First-principles data

## hexagonal O3W (space group No. 191)
DFT-PBE results
V/N: 15.4 Å^3/atom
expt.: volume 14.99 Å³/atom (diffraction)

## ReSe4W (space group No. 11), same cell size and shape as WReS4
DFT-r2SCAN results
average DOS within approximately ±0.4 eV of the Fermi level: 0.313 states/eV per atom

## GaB2N2P (space group Imm2)
PET-OMAD-S (machine-learned potential) results
remark: doubtful: it relaxed to a cell whose proportions differ from the given one's by over 8%
lowest Γ-point phonon frequency excluding acoustic modes (imaginary reported as negative): 54.75 cm^-1

## BInPSb (space group No. 160), pressurized to 6 GPa
HSE06@PBE results
calculated min. direct gap: 1.540 eV

## BrCaH (space group No. 129), +1% (001) biaxial strain
revPBE+D3(BJ) results
remark: doubtful: it relaxed to a cell whose proportions differ from the given one's by over 8%; without LO-TO splitting
ω_max(Γ): 1004 cm^-1

## As2Ga3Sb (space group No. 119)
PET-OMAD-S (machine-learned potential) results
ΔEf: -0.23 eV/atom

## β-N4Si3 (space group No. 176), relaxed from P63/m
SevenNet-l3i5+D3(BJ) (machine-learned potential) results
V/N: 10.4 Å^3/atom
expt.: volume 10.42 Å³/atom (diffraction)

## ordered Sn0.1Si0.9 (space group No. 160)
GFN1-xTB (tight binding) results
lowest Γ-point phonon frequency excluding acoustic modes (imaginary reported as negative): 42.18 cm^-1

## Co5Zn8 (space group No. 217)
PET-OMat-S (machine-learned potential) results
remark: without LO-TO splitting
ω_max(Γ): 252 cm^-1

## BGa3P4 (space group No. 160)
DFT-PBE results
calculated Eg: 0.69 eV

## MoN2Ta (space group No. 187)
DFT-PBE results
ρ: 11.98 g/cm³
avg. NN distance rNN: 2.211 Å
cell parameter a: 2.918 Å
unit-cell edge length c: 5.732 Å
mean Ta-site bond distance (CN = 6): 2.213 Å

## tetradymite-type Sb2SeTe2 (space group No. 166), uniaxial strain ε = +2.25% along [11-20]
PBE+D3(BJ) results
cell parameter a: 4.196 Å
unit-cell edge length c: 29.07 Å
ρ: 6.407 g/cm³
avg. NN distance rNN: 2.985 Å
min. Te–1NN distance: 2.983 Å
d_max from Te to its first coordination shell: 2.996 Å
expt.: unstrained Sb2SeTe2 (rhombohedral tetradymite, R-3m): a = 4.178, c = 29.896 Å (300 K, hexagonal setting, powder XRD)